Task: estimate the AM05 result for TiSiO₄ (space group P2) (-3.6% [010] uniaxial strain, lateral dimensions fixed).
Answer: calculated smallest direct gap 3.651 eV

Task: estimate the MACE-MPA-0 (machine-learned potential) result for RuIrO₄ (space group P4̄2₁m) (under biaxial strain of -1.5% in the (110) plane).
Answer: energy relative to the unstrained cell 8.456 meV/atom and mean in-plane stress, positive in tension -8.319 GPa

Q: What does PBEsol give for TaP (space group P-6m2) (-1.5% biaxial strain in the (11-20) plane)?
A: The calculated band gap is 0.00 eV.
In the lab, unstrained TaP (I41md) shows a band gap of 0 eV (metallic, no gap).

Task: estimate the PBEsol result for ScInGa₂O₆ (space group R3) (under biaxial strain of -1.5% in the (0001) plane) (remark: doubtful).
Answer: hole mass (harmonic mean over directions) 1.955 m_e

Task: estimate the PBE result for GaAlN₂ (space group P3m1).
Answer: volume 11.2 Å³/atom

Q: What does r2SCAN give for TiNbCu₂ (space group Pmm2) (P = 4 GPa)?
A: The density of states within about 0.2 eV of the Fermi level is 0.661 states/eV per atom and the mean Fermi velocity is 4.052 10⁵ m/s.

Task: estimate the PBEsol result for Cu3PS2Se2 (space group C2) (+2.25% shear strain between [100] and [010]) (remark: without LO-TO splitting).
Answer: top optical phonon 431 cm-1

Q: What does PBEsol give for BaSnO₂Cl₂ (space group P4mm)?
A: The volume is 19.6 Å³/atom.